| crystal | space group | system | expt. | functional | remark | volume [Å3/atom] |
|---|---|---|---|---|---|---|
| L10 MnGa | P4/mmm | +1% axial strain in the [110] direction | - | PET-OMat-S (machine-learned potential) | not the ground state; doubtful: it relaxed to a cell whose proportions differ from the given one's by over 8% | 13.5 |
| Rb2FeF5 | P4/mmm | -3% axial strain in the [001] direction | unstrained Rb2FeF5 (Pnma): volume = 16.48 Å³/atom (diffraction) | HSE06 hybrid DFT | - | 19.5 |
| TiMo4Ge3 | I4/mmm | - | - | r2SCAN meta-GGA | - | 15.2 |
| C22H18O2 | P-1 | 2 GPa | C22H18O2 (P-1) at ambient pressure: volume = 9.35 Å³/atom (100 K, diffraction) | CHGNet 0.3.0+D3(BJ) (machine-learned potential) | doubtful: it relaxed to a cell whose proportions differ from the given one's by over 8% | 7.7 |
| Sn4Si7C | P3m1 | - | - | GFN1-xTB (tight binding) | - | 23.0 |
| GaSb3S3Te3 | Pm | - | - | rev-vdW-DF2 | - | 27.5 |
| defect chalcopyrite CdAl2Te4 | - | - | - | DFT (PBEsol) | - | 31.6 |
| ZrSi3CGe3 | P3m1 | - | - | r2SCAN meta-GGA | - | 19.8 |
| chalcopyrite cadmium germanium phosphide | - | - | volume = 22.15 Å³/atom (diffraction) | DFT-LDA | - | 21.8 |
| CsCoS2 | Immm | - | - | PET-OMat-S (machine-learned potential) | doubtful: it relaxed to a cell whose proportions differ from the given one's by over 8% | 28.8 |
| Pb3CdTe4 | R-3m | +1.2% biaxial strain in the (0001) plane | - | r2SCAN meta-GGA | - | 33.4 |
| Fe4C3O | R-3m | - | - | MACE-MPA-0 (machine-learned potential) | - | 9.3 |
| Cd2ZnSSe2 | Cmc21 | -1.2% axial strain in the [100] direction | - | HSE06 hybrid DFT | - | 25.6 |
| Ge3Se4 | C2/m | +0.8% biaxial strain in the (010) plane | - | DFT (PBEsol) | - | 22.5 |
| RbAuF6 | R-3 | - | - | PET-MAD-S 1.6+D3(BJ) (machine-learned potential) | - | 15.4 |
| Mn5Si3 | P63/mcm | +1% (0001) biaxial strain | unstrained Mn5Si3 (P63/mcm): volume = 12.44 Å³/atom (diffraction) | PET-MAD-S 1.6 (machine-learned potential) | - | 11.0 |
| Fe2Pt | C2/m | at 3 GPa | - | DFT (PBEsol) | - | 12.6 |
| Hf2Sn3S6Se4 | P3m1 | 3 GPa | - | rev-vdW-DF2 | - | 22.1 |
| Nb4VCo5 | P4/mmm | - | - | DFT (PBEsol) | - | 13.1 |
| Hf2ZrN2 | R3m | 5 GPa | - | r²SCAN-L | - | 13.8 |
| MgCoIr2B | P4/mmm | - | - | HSE06 hybrid DFT | - | 12.6 |
| C5H11NO2 | P21/c | 4 GPa | C5H11NO2 (P21/c) at ambient pressure: volume = 8.79 Å³/atom (100 K, diffraction) | rVV10 | - | 6.9 |
| SbN9 | R-3 | 2 GPa | - | DFT-LDA | - | 12.2 |
| Zr3Ru | Pm-3n | - | - | MS2 | - | 19.5 |